First-principles data

- hexagonal AuAgSn2In2 in #187: PBEsol V/N 23 Å³/atom
- tetragonal CoRh in #123, at 6 GPa: PBE cell parameter a 2.639 Å, lattice parameter c 10.61 Å, calculated density 10.91 g cm⁻³, mean nearest-neighbor separation 2.524 Å, min. Rh–1NN distance 2.590 Å, maximum first-shell bond length around rhodium 2.686 Å
- rhombohedral In4PAs3 in #160, uniaxial strain ε = -2.4% along [11-20]: r2SCAN V/N 27 Å³/atom
- wurtzite zinc selenide, (0001) in-plane biaxial strain of +1.5%: PBEsol (remark: without LO-TO splitting) highest-frequency Γ mode without LO–TO splitting 212 cm^-1; vs measured: unstrained ZnSe (zinc blende, F-43m): highest zone-centre phonon = 205 cm⁻¹ (powder, 300 K, Raman scattering)
- Sr2ZrTiO6 in P4/mmm: rigid-ion Morse (force field) V/N 13 Å³/atom
- half-Heusler ZrCoBi, (110) in-plane biaxial strain of +1.5%: CHGNet 0.3.0 (machine-learned potential) strain energy 2.042 meV/atom, average in-plane stress (σxx + σyy)/2 (tensile > 0) 0.974 GPa
- Pd2Ni3 in C2/m, no spin: r2SCAN (remark: doubtful) D(E) averaged from about 0.4 eV below to about 0.4 eV above EF 1.810 states/eV per atom
- orthorhombic cesium tetrabromozincate in #62: PBE calculated E_gap 3.8 eV
- orthorhombic CSi2O6 in #21: PBE+U (remark: doubtful) hole conductivity effective mass (directional harmonic mean) 2.442 m_0
- triclinic Ga6P3As2Sb in #1: r2SCAN calculated density 4.846 g cm⁻³, mean nearest-neighbor separation 2.399 Å, cell parameter a 3.984 Å, cell parameter along the b axis 6.904 Å, lattice parameter c 10.53 Å, average of the 4 shortest interatomic distances from the Ga site 2.442 Å
- orthorhombic CoAgCu2 in #25: r2SCAN net magnetic moment μ 0.4 μB/atom
- rhombohedral CoPdSi4 in #166: SCAN (remark: doubtful: it includes the strain energy of another functional's geometry) formation energy from the elements -0.3 eV/atom
- W2MoS3Se3, 2D sheet, in-plane uniaxial ε = +2.4%, ⊥ shortest lattice translation: PBEsol (remark: doubtful) ionization energy 5.4 eV
- rhombohedral ReSTe in #160: LDA formation energy from the elements -0.1 eV/atom
- rhombohedral TiVCN in #160: PBE V/N 9 Å³/atom
- monoclinic GaAl5P6 in #8, uniaxial strain ε = -0.8% along [010]: PBEsol (remark: doubtful) average electron effective mass 0.33 m_0
- trigonal V2WHfN4 in #156: PET-OMat-S (machine-learned potential) G_VRH 212.7 GPa, isotropic Young's modulus in the Voigt–Reuss–Hill (VRH) scheme 518.6 GPa, C11 569.7 GPa, C12 136.6 GPa, C13 169.7 GPa, C33 695.4 GPa
- rhombohedral In2GaAlO6 in #146, (0001) in-plane biaxial strain of +2.4%: PBE strain energy 15.04 meV/atom, average in-plane stress (σxx + σyy)/2 (tensile > 0) 9.113 GPa
- cubic germanium monosulfide in #225: SCAN B0 71 GPa; vs measured: GeS (alpha-SnS type, Pnma): bulk modulus = 40.7 GPa
- Sc3BN4 in Pm, at 6 GPa: PBEsol maximum first-shell bond length around boron 1.521 Å, volume change -4.468 %
- rhombohedral Gd2SeP in #166, +1.5% equibiaxial strain in (0001), other strain components zero: r2SCAN calculated E_gap 0.0 eV
- monoclinic Ta2Nb3N5 in #12, at 4 GPa: PBEsol D(E) averaged from about 0.2 eV below to about 0.2 eV above EF 0.372 states/eV per atom
- WReSe4 in P-6m2, on the lattice of WReS4: rev-vdW-DF2 calculated E_gap 0.0 eV
- ZnCdSe2 in R3m: HSE06@PBE calculated E_gap 1.6 eV; vs measured: ZnCdSe2 (alloy, F-43m): band gap = 2.1 eV (experimental value quoted from Adachi's 2009 compilation)
- rhombohedral In4GaSb5 in #160: LDA V/N 33 Å³/atom
- VSnSe4 in P-3m1: r2SCAN+rVV10 D(E) averaged from about 0.2 eV below to about 0.2 eV above EF 0.440 states/eV per atom, DOS spin polarization near EF 71.27 %, maximum atom-resolved spin moment 1.526 μ_B
- monoclinic Sr2Fe2Al in #5: PBE maximum atom-resolved spin moment 2.250 μ_B
- rhombohedral CaLu2ZrCu4 in #166, uniaxial strain ε = -0.75% along [0001]: PBE avg. transverse strain εT 0.187 %
- orthorhombic CeGdCuO4 in #63: MACE-MPA-0 (machine-learned potential) G_VRH 57.63 GPa, isotropic Young's modulus in the Voigt–Reuss–Hill (VRH) scheme 152.8 GPa
- ε-zirconium dihydride: PBEsol V/N 9 Å³/atom; vs measured: volume = 9.13 Å³/atom (diffraction)
- tetragonal iron selenide in #129: r2SCAN+rVV10 (remark: not the ground state; doubtful) formation energy from the elements 0.0 eV/atom; vs measured: formation enthalpy = -69 kJ/mol (298 K)
- Hf2ZrS2Se4, 2D sheet, in-plane uniaxial ε = +2.25%, ⊥ shortest lattice translation: PBEsol hole conductivity effective mass (directional harmonic mean) 0.187 m_0, strain energy 4.143 meV/atom, σ2D (uniaxial, tensile positive) 1.486 N/m